[BEEF-vdW] Rb2AuCl in P4/mmm: volume = 36.3 Å³/atom
[PBEsol] La4N2O3 in C2/m: volume = 18.8 Å³/atom
[PBEsol] NaO3 in P2_1, no. 4, +1% uniaxial strain along [001]: volume = 13.4 Å³/atom; vs experiment: unstrained NaO3 (Imm2): volume = 13.33 Å³/atom (diffraction)
[rev-vdW-DF2] Rb4Li2BiSb in Amm2, no. 38, +1.5% uniaxial strain along [001]: volume = 41.4 Å³/atom
[LDA] AgMg2Ga in R3m, no. 160: volume = 18.3 Å³/atom
[r2SCAN] CaLiBi in I4/mmm, no. 139: volume = 27.9 Å³/atom
[LDA] CaWO4 in I41/a: volume = 12.2 Å³/atom; vs experiment: volume = 13.02 Å³/atom (298 K, diffraction)
[r2SCAN] Ta4SnC2As in P-6m2, no. 187: volume = 15.0 Å³/atom
[r²SCAN+SOC] KMgCuSe2 in P2/c, no. 13, at 2 GPa: volume = 24.1 Å³/atom
[PET-MAD-S 1.6 (machine-learned potential)] chalcopyrite CuBSe2, +1.5% uniaxial strain along [110]: volume = 17.0 Å³/atom
[MACE-MPA-0 (machine-learned potential)] Sc2Ga3N5 in Imm2, no. 44: volume = 12.8 Å³/atom
[r²SCAN+rVV10] spinel CdGa2O4 in Fd-3m: volume = 11.3 Å³/atom
[PBEsol] In3Al5P6As2 in R3m: volume = 22.8 Å³/atom
[MS-PBEl] Rb2ZnF6 in Fm-3m, no. 225: volume = 19.0 Å³/atom
[LDA] C11b Cr2Al in I4/mmm, no. 139: volume = 11.9 Å³/atom
[r2SCAN] LuSi2NbO8 in I-4, no. 82: volume = 9.8 Å³/atom
[r2SCAN] NaAlSnSe4 in I-4: volume = 29.6 Å³/atom
[r2SCAN] CaLaAuCu in P3m1, no. 156: volume = 26.6 Å³/atom
[HISS+SOC] Mg6AuAg in I4/mmm: volume = 20.1 Å³/atom
[HSE06] MnCo2Ge in Fm-3m: volume = 11.8 Å³/atom
[EAM (force field)] MgZrCu4 in F-43m: volume = 14.5 Å³/atom
[r²SCAN+D3(BJ)-ATM+SOC] Cd5Hg3S8 in P3m1, no. 156: volume = 25.2 Å³/atom
[HISS+SOC] PdAgSn4 in P4/mmm, no. 123: volume = 23.9 Å³/atom
[HSE06] BaAlNiGe2 in F222, no. 22: volume = 20.2 Å³/atom